At the HSE06 hybrid DFT level, ScAsTe [P4/nmm] shows a V/N of 22.0 Å³ per atom.
At the r2SCAN meta-GGA level, SrTiO3 [R3c] shows a static relative permittivity of 259.6. Experiment gives SrTiO3 (perovskite, Pm-3m) a static permittivity of 300 (298 K).
At the rev-vdW-DF2 level, Hf2ZrNb6Mo3 [Cmmm] shows a density of states N(E) averaged over approximately EF ± 0.4 eV of 1.158 states/eV per atom.
At the rSCAN level, MoVW2 [F-43m] shows a formation energy per atom of -0.10 eV/atom.
According to HSE06 hybrid DFT, orthorhombic indium monosulfide [Pnnm] has a calculated min. direct gap of 2.332 eV. Experiment gives it a smallest direct gap of 2.58 eV (orthorhombic, single crystal, 10 K, optical absorption).
According to r2SCAN meta-GGA, KCoSe2 [R3m] (remark: doubtful) has a hole effective mass (harmonic mean over directions) of 7.188 m_e.
According to SG4, Cs2K2OAt2 [I4/mmm] (remark: doubtful) has a mean high-frequency relative permittivity of 3.363 and a long-wavelength index of refraction (isotropic average) of 1.834.
At the mBEEF level, CoPdAu2In [P3m1] (remark: not the ground state) shows a V/N of 17.9 Å³ per atom.
At the r2SCAN meta-GGA level, ZnGe2O5 [C2/c] shows a V/N of 11.3 Å³ per atom.
At the r²SCAN+D4 level, Ga5P2As2Sb [R3m] (remark: doubtful: it includes the strain energy of another functional's geometry) shows a formation energy per atom of -0.38 eV/atom.
At the DFT (PBEsol) level, orthorhombic SrCuO2 (+1.2% shear deformation between [010] and [001]) (remark: without LO-TO splitting) shows a top zone-centre optical mode of 577 cm-1. In the lab, unstrained SrCuO2 (Cmcm) shows a highest zone-centre phonon of 580 cm⁻¹ (single crystal, polarized far-infrared reflectivity fit).
According to PET-MAD-S 1.6 (machine-learned potential), BaCaAu2Bi2 [P-3m1] has a V/N of 29.9 Å³ per atom.